1. Mg2Zn5Al2O14H14Br4Cl2F4 (P-1, triclinic): r2SCAN+rVV10 with independent particles and HSE06's gap, at long wavelengths Δn(ω→0) in the IPA 0.619, zero-frequency IPA refractive index n(0) 1.82
2. CaMnO3 (R-3, rhombohedral): r2SCAN+U with independent particles and r2SCAN+U's gap, at long wavelengths Δn(ω→0) in the IPA 0.173, zero-frequency IPA refractive index n(0) 2.37
3. Sn6SiO8 (F-43m, cubic): r2SCAN with independent particles and G0W0's gap, at long wavelengths Δn(ω→0) in the IPA 0.000, zero-frequency IPA refractive index n(0) 2.15
4. orthorhombic Ga2Se3 (Imm2): r2SCAN with independent particles and HSE06's gap, at long wavelengths Δn(ω→0) in the IPA 0.099, zero-frequency IPA refractive index n(0) 2.68; vs observed: Ga2Se3 (F-43m): refractive index 2.7 (Wemple-DiDomenico fit to the index from reflectance below the gap)
5. InSnAsSe (P3m1, trigonal): r2SCAN+rVV10 with independent particles and HSE06's gap, at long wavelengths Δn(ω→0) in the IPA 0.532, zero-frequency IPA refractive index n(0) 3.54
6. DyWN3 (Pna21): r2SCAN with independent particles and G0W0's gap, at long wavelengths Δn(ω→0) in the IPA 0.202, zero-frequency IPA refractive index n(0) 3.30
7. Tl4BaSe7 (Pmn21, orthorhombic): an independent-particle absorption spectrum (r2SCAN+rVV10, shifted to HSE06's gap) Δn(ω→0) in the IPA 0.693, difference in optical absorption threshold between polarizations 0.44 eV, zero-frequency IPA refractive index n(0) 3.22, ion-clamped dielectric constant within the independent-particle approximation (IPA) 10.36, photovoltaic efficiency limit for an absorber thickness of 50 nm 18.6 %, calculated offset of the absorption edge above E_g 0.16 eV
8. SrLaTiMoO6 (Pc): r2SCAN+U with independent particles and r2SCAN+U's gap, at long wavelengths Δn(ω→0) in the IPA 0.009, zero-frequency IPA refractive index n(0) 2.39